First-principles data

Nb3MoS8 (space group P-6m2) by LDA → max. atomic spin moment m$_{s}$ 0.000 μ_B
rhombohedral Cu$_{2}$HN (space group R3m, #160) by r2SCAN+rVV10 → near-Fermi-level density of states (DOS, window half-width ≈ 0.2 eV) 0.128 states/eV per atom
orthorhombic InCsOS (space group Pmm2, #25), under 1.5 GPa by HSE06@PBE → theoretical direct band gap 1.525 eV
LiPtIn2 (space group Fm-3m) by r²SCAN → theoretical energy band gap 0.00 eV
rhombohedral MoNa$_{2}$Cl$_{3}$Br$_{3}$ (space group R3m, #160) by PBE → crystal density 2.936 g cm⁻³, mean NN distance 2.566 Å, lattice parameter a 7.258 Å, c-axis lattice parameter 18.15 Å, avg. NN distance at the Na site (12 neighbors) 3.660 Å
half-Heusler MgAuSn (space group F-43m), at 6 GPa by r²SCAN → wavenumber of the lowest-lying optical phonon at the Brillouin zone centre (negative if imaginary) 151.5 cm⁻¹
rhombohedral AlLuO$_{3}$ (space group R3c, #161), cell parameters taken from InAlO$_{3}$ by HSE06@PBE → theoretical direct band gap 7.114 eV
tetragonal ordered PtGe$_{0.5}$Si$_{0.5}$ (space group P4/mmm, #123) by PBE → E$_{form}$ -0.15 eV atom⁻¹
rocksalt GeTe by r²SCAN → ν$_{H}$ 0.163, longitudinal wave velocity of the polycrystalline aggregate 4.257 km s⁻¹, transverse wave speed c$_{T}$ in a polycrystalline solid 2.702 km s⁻¹, Debye temperature from elastic constants 296.0 K [expt.: GeTe (R3m): transverse speed of sound = 1.8 km/s (polycrystal, resonant ultrasound spectroscopy); GeTe (rhombohedral, R3m): Poisson's ratio = 0.25 (ceramic, 300 K, derived from ultrasonic sound velocities), longitudinal speed of sound = 3.384 km/s (ceramic, 300 K, ultrasonic flaw detector); GeTe (trigonal, distorted NaCl, R3m): Debye temperature = 205 K (calorimetric, three-dimensional Debye fit, 50 K to room temperature)]
rhombohedral ZnHg$_{6}$SeTe$_{6}$ (space group R3m, #160) by PET-OMAD-S (machine-learned potential) → average volume per atom 32.8 Å³/atom
t-NbLaO$_{4}$ by PBE → lattice parameter a 5.429 Å, c-axis lattice parameter 11.72 Å, crystal density 5.686 g cm⁻³, mean NN distance 1.982 Å [expt.: NbLaO4 (monoclinic, C2/c): density = 5.906 g/cm³ (powder, X-ray density, XRD unit cell)]
orthorhombic Sc$_{5}$GaN$_{6}$ (space group Amm2, #38), -0.5% (001) biaxial strain by r²SCAN → average volume per atom 13.0 Å³/atom
hexagonal ZnSnTe$_{2}$ (space group P-6m2, #187) by MACE-MPA-0 (machine-learned potential) (remark: doubtful: it includes the strain energy of another functional's geometry) → E$_{form}$ -0.19 eV atom⁻¹
rhombohedral GaInMnO$_{4}$ (space group R3m, #160) by PBE (remark: not the ground state) → near-Fermi-level density of states (DOS, window half-width ≈ 0.2 eV) 0.097 states/eV per atom, electron spin polarization in an energy window around E$_{F}$ 74.01 %, max. atomic spin moment m$_{s}$ 3.893 μ_B
cubic ordered Sn$_{0.625}$Si$_{0.375}$ (space group P-43m, #215) by LDA → B$_{0}$ 60 GPa
NbTaCSi (space group R3m) by r²SCAN → average volume per atom 14.1 Å³/atom